| Formula | Space group | System | measured | Method | Volume [A^3/atom] |
|---|---|---|---|---|---|
| AlLaGe | I41md | uniaxial strain ε = +1.5% along [110] | unstrained AlLaGe (I41md): volume = 23.23 Å³/atom (diffraction) | GGA-PBE | 24.0 |
| TiHfO4 | Pmmm | uniaxial strain ε = +1.5% along [010] | - | GGA-PBE | 11.9 |
| rutile (TiO2) | - | - | volume = 10.39 Å³/atom (300 K, diffraction) | SevenNet-0 (machine-learned potential) | 10.7 |
| TaMoCo6 | P4/mmm | - | - | EAM (force field) | 12.3 |
| ZrSi2N4 | Cc | - | - | GFN1-xTB (tight binding) | 11.7 |
| HFeSe2 | Pnnm | -2% (001) biaxial strain | - | GGA-PBE | 13.9 |
| Al2Mg | Fd-3m | -0.75% (001) biaxial strain | - | MACE-MPA-0 (machine-learned potential) | 18.6 |
| BiSbTe3 | R3m | - | - | PBE+D3(BJ) | 32.5 |
| alpha-MgCl2 | - | - | volume = 21.88 Å³/atom (diffraction) | PBE+D2 | 22.8 |
| Co3HfB2 | P6/mmm | - | volume = 10.27 Å³/atom (diffraction) | MACE-MPA-0 (machine-learned potential) | 10.1 |
| Ga2BeO4 | P21/m | +2.4% (001) biaxial strain | - | r²SCAN | 11.5 |
| Zr2CN | Pm | - | - | GGA-PBEsol | 12.3 |
| ZrTi7Si8 | Amm2 | -2.4% biaxial strain in the (100) plane | - | GGA-PBEsol | 14.4 |
| LiCaN | Pnma | -1% biaxial strain in the (001) plane | - | vdW-DF | 14.7 |
| goethite (HFeO2) | Pnma | spins ferromagnetic | HFeO2 (Pnma): volume = 8.55 Å³/atom (298 K, diffraction) | GGA-PBE | 8.7 |
| AlN | P63/mmc | started as NiAs type | AlN (P63mc): volume = 10.43 Å³/atom (diffraction) | PET-OMat-S+D3(BJ) (machine-learned potential) | 8.4 |
| ReWS4 | P-6m2 | at 6 GPa | - | rev-vdW-DF2 | 16.2 |
| In6PAs4Sb | R3 | -1% uniaxial strain along [1-100] | - | MACE-MPA-0 (machine-learned potential) | 29.9 |
| ZrBr4 | P2/c | - | - | DFT-LDA | 29.1 |
| CoPdFe | I4mm | - | - | GGA-PBE | 13.0 |
| Zn5MgO6 | R3 | - | - | rigid-ion Morse (force field) | 11.7 |
| Sn4ZrGe5 | R3m | - | - | r²SCAN | 29.0 |
| monoclinic Ag2Te | - | - | volume = 22.61 Å³/atom (diffraction) | r²SCAN | 23.0 |
| HNiO2 | Cmcm | - | - | PET-OMat-S (machine-learned potential) | 8.3 |
| LiH2N | P42/ncm | - | LiH2N (I-4): volume = 8.15 Å³/atom (diffraction) | optB88-vdW | 7.3 |
| AlIn2As2Sb | Imm2 | -1.2% (010) biaxial strain | - | GGA-PBEsol | 27.9 |
| MoWO6 | Cmm2 | - | - | PET-OMAD-S (machine-learned potential) | 14.0 |
| MoTaN2 | P-3m1 | - | - | GGA-PBE | 10.5 |
| Ga3AlP3Sb | P3m1 | +1.5% biaxial strain in the (10-10) plane | - | PET-OMAD-S+D3(BJ) (machine-learned potential) | 21.8 |
| MoCo | Pm-3m | - | - | revTPSS | 13.2 |
| ZrTiSr2O6 | P4mm | - | - | MACE-MPA-0 (machine-learned potential) | 13.8 |
| AgAu2Co | Pmm2 | +1% (001) biaxial strain | - | GGA-PBE | 16.6 |